First-principles data

hybrid DFT (HSE06) run on L12 Ni3Ge, point defect Bi_Ge, substituted fraction x = 1/8 finished: mean density of states in a window of roughly ±0.4 eV centred on E_F = 0.324 states/eV per atom
r2SCAN+D3(BJ)-ATM+SOC run on HfY2N3 (I4/mmm), point defect Bi_Y, substituted fraction x = 1/10 finished: ΔE_sub = 6.76 eV
hybrid DFT (HSE06) run on Sc2SbTe (P4/mmm), (110) surface plane, t_film = 14.5 Å (remark: doubtful: it includes the strain energy of another functional's geometry) finished: γ_surf = 0.45 J/m^2
vdW-DF3-opt2 run on SnLaSbO6 (P312), (11-20) surface plane, t_film = 10.7 Å finished: CBM depth below vacuum = 4.72 eV
PET-OMAD-S (machine-learned potential) run on Rh2LaP2 (Fmmm), point defect As_P (4-fold site), substituted fraction x = 1/12 finished: ΔE_sub = 0.68 eV
hybrid DFT (HSE06) run on HgCuF5 (P-1), point defect Br_F (next to 2 Cu), substituted fraction x = 1/20 finished: calculated E_LUMO − E_HOMO = 1.981 eV, net magnetic moment of the simulation cell (spin only) = 0.000 Bohr magnetons, maximum local spin moment = 1.277 Bohr magnetons
DFT (r2SCAN) run on Ca2Br3Cl (Pm), point defect Ag_Ca (next to 5 Br and 1 Cl), substituted fraction x = 1/8 finished: ΔE_sub = 6.54 eV
DFT (r2SCAN) run on AlCuTi (Amm2), point defect Li_Cu (site 2 of 3), substituted fraction x = 1/12 finished: lattice constant a = 8.087 Å, b lattice parameter = 5.065 Å, unit-cell edge length c = 8.549 Å, mean dopant–neighbour distance over the 6 closest atoms = 2.509 Å, per-atom volume change ΔV/V_0 = 0.596 %
hybrid DFT (HSE06) run on CuCsF3 (I4/mcm), point defect V_Cu^0, 30-atom simulation cell, with respect to the elemental phases (remark: doubtful: it includes the strain energy of another functional's geometry) finished: ΔE_f = 1.82 eV
DFT (r2SCAN) run on powellite (MoCaO4), point defect Gd_Ca, substituted fraction x = 1/4 finished: calculated maximum gap around the Fermi energy = 3.414 eV, calculated E_LUMO − E_HOMO = 0.000 eV; vs measured: undoped MoCaO4 (I41/a): band gap = 4.76 eV (single crystal, optical absorption edge)
EAM (force field) run on Pt2Cu3 (P4/mmm) (remark: doubtful: it relaxed to a cell whose proportions differ from the given one's by over 8%) finished: elastic tensor component C44 = 79.30 GPa, ν (Hill average) = 0.364
hybrid DFT (HSE06) run on Ga3AlN4 (R3m), (11-20) surface, 4.7 Å film finished: calculated direct band gap = 2.479 eV; vs measured: Ga3AlN4 (alloy, P63mc): band gap = 3.95 eV (film, 106 nm, 300 K, spectroscopic ellipsometry)
r2SCAN+SOC run on WTi4 (P2_1/m) (remark: doubtful: it includes the strain energy of another functional's geometry) finished: E_f = 0.06 eV atom⁻¹
DFT (PBEsol) run on Ag4Au3 (Immm) (remark: without LO-TO splitting) finished: ω_max(Γ) = 164 cm^-1
DFT (PBEsol) run on Zn6MnMg (Amm2) finished: mean density of states in a window of roughly ±0.2 eV centred on E_F = 0.362 states/eV per atom, spin polarization near the Fermi level = -24.68 %, maximum local spin moment = 2.918 Bohr magnetons
WC run on Au3AgIn5 (I-4m2), (100) surface, 9.2 Å film finished: mean density of states in a window of roughly ±0.2 eV centred on E_F = 0.412 states/eV per atom
PBEsol+DMFT run on Rb2NiF4 (I4/mmm) finished: max. long-lived d moment (PM state) = 1.932 Bohr magnetons, max. d-shell μ_inst = 1.949 Bohr magnetons
MGGAC run on Zn2MgCaSe4 (Amm2) (remark: doubtful) finished: direction-averaged hole mass m_h (harmonic mean) = 1.791 m_0
hybrid DFT (HSE06) run on Ru4MoHf5 (P4/mmm), (101) surface plane, t_film = 12.6 Å (remark: doubtful: it includes the strain energy of another functional's geometry) finished: γ_surf = 2.92 J/m^2
HSEsol run on W2SeTe3 (Cm), sheet, 1 layer (remark: doubtful) finished: CBM depth below vacuum = 3.42 eV
OFR2 run on Sc2SbAsS6 (Pm) finished: CBM effective mass = 0.74 m_0
DFT (r2SCAN) run on Rh7FeMn4Si4 (P-43m) (remark: doubtful: it includes the strain energy of another functional's geometry) finished: E_f = -0.68 eV atom⁻¹
DFT (PBEsol) run on PdTiSi (Pnma), (001) surface plane, t_film = 14.7 Å finished: calculated bandgap = 0.00 eV
DFT (PBEsol) run on CuNi (C2/m), (001) surface plane, t_film = 8.5 Å (remark: doubtful) finished: spin polarization near the Fermi level = -48.56 %
LAK run on MgCd2SSe2 (Imm2) finished: calculated bandgap = 2.08 eV
DFT (PBEsol) run on In2Ca4O (I4_1/amd), (110) surface plane, t_film = 8.6 Å finished: vacuum work function = 2.89 eV
DFT (r2SCAN) run on ZnK2Cs2Sb2 (R-3m) finished: lattice constant a = 6.350 Å, unit-cell edge length c = 28.60 Å
mBEEF run on Ga4InAgTe8 (C2) (remark: doubtful: it includes the strain energy of another functional's geometry) finished: E_f = -0.37 eV atom⁻¹
DFT (PBEsol) run on GaAl3P3As (P3m1), (11-20) surface, 7.8 Å film finished: calculated bandgap = 1.73 eV
SG4 run on MoTaC2 (P-6) finished: mean density of states in a window of roughly ±0.4 eV centred on E_F = 0.308 states/eV per atom
HSEsol run on ZnHgBe2S4 (Cm), (010) surface plane, t_film = 5.5 Å finished: calculated direct band gap = 3.114 eV
HSE03 run on La4CaTe5 (I4/mmm), point defect V_La^0 (site 1 of 2), 50-atom host supercell finished: mean density of states in a window of roughly ±0.4 eV centred on E_F = 0.415 states/eV per atom